Calculated properties

Calculations on cubic BaF2 (Fm-3m) with DFT-PBEsol yield a Poisson's ratio (Voigt–Reuss–Hill average) of 0.317, a polycrystalline longitudinal elastic wave velocity v_l of 4.384 km/s, a polycrystalline transverse sound velocity of 2.271 km/s and a θ_D from elastic constants of 282.6 K. When it is measured, the Poisson's ratio is 0.309 (298 K, adiabatic, Hill average of single-crystal elastic constants, ultrasonic), the longitudinal speed of sound is 4.35 km/s (fluorite, polycrystal), the transverse speed of sound is 2.28 km/s (fluorite, polycrystal) and the Debye temperature is 282 K (from elastic constants, ultrasonic elastic constants at low temperature).
Calculations on zinc-blende AlAs (F-43m) with DFT-PBEsol yield a Poisson's ratio (Voigt–Reuss–Hill average) of 0.267, a theoretical Vickers hardness (H_v, empirical model) of 6.003 GPa, a polycrystalline longitudinal elastic wave velocity v_l of 5.809 km/s, a polycrystalline transverse sound velocity of 3.275 km/s and a θ_D from elastic constants of 382.4 K. Measurements on AlAs (F-43m) find a Poisson's ratio of 0.27, a Knoop hardness of 5 GPa, a longitudinal speed of sound of 5.7 km/s (approximate, derived from GaAs/AlAs superlattice line frequencies with elastic model, along growth axis, Raman folded acoustic phonons) and a Debye temperature of 417 K (cubic, 300 K).
With DFT-PBE, we obtain for rock-salt KBr (pressurized to 6 GPa) a Poisson's ratio (Voigt–Reuss–Hill average) of 0.370. Measurements on KBr (rocksalt, Fm-3m) at ambient pressure find a Poisson's ratio of 0.3.
With DFT-PBEsol, we obtain for zinc-blende CdSe (F-43m) (-0.5% biaxial strain in the (001) plane) a Poisson's ratio (Voigt–Reuss–Hill average) of 0.366, a polycrystalline longitudinal elastic wave velocity v_l of 3.568 km/s, a polycrystalline transverse sound velocity of 1.642 km/s and a θ_D from elastic constants of 181.3 K. In the lab, unstrained CdSe (P63mc) shows a Poisson's ratio of 0.37, a longitudinal speed of sound of 3.86 km/s (300 K) and a Debye temperature of 181 K. In the lab, unstrained CdSe (hexagonal, class 6mm, P63mc) shows a transverse speed of sound of 1540 m/s (piezoelectrically stiffened shear mode v4D).
Calculations on zinc-blende AlP (pressurized to 4.5 GPa) with DFT-PBEsol yield a Poisson's ratio (Voigt–Reuss–Hill average) of 0.310, a polycrystalline longitudinal elastic wave velocity v_l of 8.182 km/s, a polycrystalline transverse sound velocity of 4.290 km/s and a θ_D from elastic constants of 530.7 K. When AlP (F-43m) at ambient pressure is measured, the Debye temperature is 687 K (300 K).
With DFT-PBEsol, we obtain for YP (Fm-3m) a Poisson's ratio (Voigt–Reuss–Hill average) of 0.225, a polycrystalline longitudinal elastic wave velocity v_l of 6.198 km/s, a polycrystalline transverse sound velocity of 3.693 km/s and a θ_D from elastic constants of 434.4 K.
Calculations on rock-salt SrO (Fm-3m) (at 6 GPa) with DFT-PBEsol yield a Poisson's ratio (Voigt–Reuss–Hill average) of 0.266, a polycrystalline longitudinal elastic wave velocity v_l of 6.237 km/s, a polycrystalline transverse sound velocity of 3.520 km/s and a θ_D from elastic constants of 462.8 K. Measurements on SrO (Fm-3m) at ambient pressure find a longitudinal speed of sound of 5.761 km/s (240 K, Hill average of single-crystal elastic constants). Measurements on SrO (cubic, Fm-3m) at ambient pressure find a Poisson's ratio of 0.21 (polycrystal, 293 K). Measurements on SrO (rock salt, Fm-3m) at ambient pressure find a transverse speed of sound of 3.43 km/s (single crystal, 300 K, Hill average from single-crystal constants, ultrasonic pulse) and a Debye temperature of 437.8 K (298 K, from elastic constants, Hill average of single-crystal elastic constants, ultrasonic pulse).
With DFT-PBEsol, we obtain for L12 Rh3Ti a Poisson's ratio (Voigt–Reuss–Hill average) of 0.265, a polycrystalline longitudinal elastic wave velocity v_l of 6.486 km/s, a polycrystalline transverse sound velocity of 3.667 km/s and a θ_D from elastic constants of 507.4 K. When it is measured, the Debye temperature is 526 K (calorimetric).
With DFT-PBEsol, we obtain for rock-salt NaBr (Fm-3m) a Poisson's ratio (Voigt–Reuss–Hill average) of 0.264, a polycrystalline longitudinal elastic wave velocity v_l of 3.413 km/s, a polycrystalline transverse sound velocity of 1.931 km/s and a θ_D from elastic constants of 216.2 K. Experiment gives it a Poisson's ratio of 0.26 (cubic, 293 K, polycrystal average from single-crystal data), a longitudinal speed of sound of 3.33 km/s (rock salt, 300 K, Hill average of single-crystal elastic constants, ultrasonic pulse), a transverse speed of sound of 1.885 km/s (298 K) and a Debye temperature of 225 K (cubic, single crystal).
With DFT-PBE, we obtain for ScP (Fm-3m) (on the lattice of ScAs) a Poisson's ratio (Voigt–Reuss–Hill average) of 0.191, a polycrystalline longitudinal elastic wave velocity v_l of 6.670 km/s, a polycrystalline transverse sound velocity of 4.123 km/s and a θ_D from elastic constants of 493.1 K.
Calculations on rock-salt BiY with PET-OMAD-S (machine-learned potential) yield a Poisson's ratio (Voigt–Reuss–Hill average) of 0.262, a polycrystalline longitudinal elastic wave velocity v_l of 3.542 km/s, a polycrystalline transverse sound velocity of 2.012 km/s and a θ_D from elastic constants of 213.6 K.
With DFT-PBEsol, we obtain for LiH (Fm-3m) (at 10 GPa) a Poisson's ratio (Voigt–Reuss–Hill average) of 0.142, a polycrystalline longitudinal elastic wave velocity v_l of 12.39 km/s, a polycrystalline transverse sound velocity of 8.003 km/s and a θ_D from elastic constants of 1403 K. Experimentally, LiH (Fm-3m) at ambient pressure has a Poisson's ratio of 0.089 (polycrystal, 298 K, 7Li isotope, Voigt average of single-crystal constants, ultrasound), a longitudinal speed of sound of 10.15 km/s (polycrystal, 298 K, 7Li isotope, Voigt average of single-crystal constants, ultrasound), a transverse speed of sound of 6.83 km/s (polycrystal, 298 K, 7Li isotope, Voigt average of single-crystal constants, ultrasound) and a Debye temperature of 1083 K (300 K, from elastic constants, from ultrasonic elastic constants).
Calculations on zinc-blende GaSb (F-43m) (at 6 GPa) with DFT-PBEsol yield a Poisson's ratio (Voigt–Reuss–Hill average) of 0.314, a polycrystalline longitudinal elastic wave velocity v_l of 4.494 km/s, a polycrystalline transverse sound velocity of 2.339 km/s and a θ_D from elastic constants of 263.1 K. Measurements on GaSb (F-43m) at ambient pressure find a longitudinal speed of sound of 4.3 km/s, a transverse speed of sound of 2.52 km/s and a Debye temperature of 265 K. Measurements on GaSb (zincblende, F-43m) at ambient pressure find a Poisson's ratio of 0.31.
With GFN1-xTB (tight binding), we obtain for intermetallic Nb7Au (Im-3m) a Poisson's ratio (Voigt–Reuss–Hill average) of 0.323, a polycrystalline longitudinal elastic wave velocity v_l of 4.361 km/s, a polycrystalline transverse sound velocity of 2.229 km/s and a θ_D from elastic constants of 284.9 K.
Calculations on rock-salt YS (Fm-3m) with DFT-PBEsol yield a Poisson's ratio (Voigt–Reuss–Hill average) of 0.303, a polycrystalline longitudinal elastic wave velocity v_l of 5.820 km/s, a polycrystalline transverse sound velocity of 3.094 km/s and a θ_D from elastic constants of 377.2 K. When it is measured, the Poisson's ratio is 0.284 (single crystal, isotropic average of ultrasonic single-crystal elastic constants), the longitudinal speed of sound is 5.794 km/s (single crystal, isotropic average of ultrasonic single-crystal elastic constants), the transverse speed of sound is 3181 m/s (NaCl type, polycrystal) and the Debye temperature is 358 K (single crystal, calorimetric, low-temperature specific heat).
Calculations on InAl3As4 (indium aluminum arsenide) (P-43m) with DFT-PBEsol yield a Poisson's ratio (Voigt–Reuss–Hill average) of 0.278, a theoretical Vickers hardness (H_v, empirical model) of 5.357 GPa, a polycrystalline longitudinal elastic wave velocity v_l of 5.197 km/s, a polycrystalline transverse sound velocity of 2.884 km/s and a θ_D from elastic constants of 331.0 K.